Simulation summary

## NaSnI3 (space group Cmc21)
HSE06+D3 results
volume per atom: 37 A^3/atom

## NdMg5Sb4 (space group P-3m1, trigonal)
r2SCAN+rVV10 results
volume per atom: 27 A^3/atom

## Li2AgGa2 (space group R-3m, rhombohedral)
DFT-r2SCAN results
volume per atom: 15 A^3/atom

## antifluorite Na2O
HSEsol results
volume per atom: 14 A^3/atom
lab value: volume = 14.25 Å³/atom (diffraction)

## Sc5SbSe4 (space group Immm, orthorhombic)
r2SCAN+rVV10 results
volume per atom: 21 A^3/atom

## BiScO4 (space group P2/c)
DFT-r2SCAN results
volume per atom: 13 A^3/atom

## Re2N (space group P63/mmc, hexagonal)
rev-vdW-DF2 results
volume per atom: 12 A^3/atom

## Ca2AuN (space group Cmcm, orthorhombic)
DFT-r2SCAN results
volume per atom: 20 A^3/atom
lab value: volume = 19.89 Å³/atom (diffraction)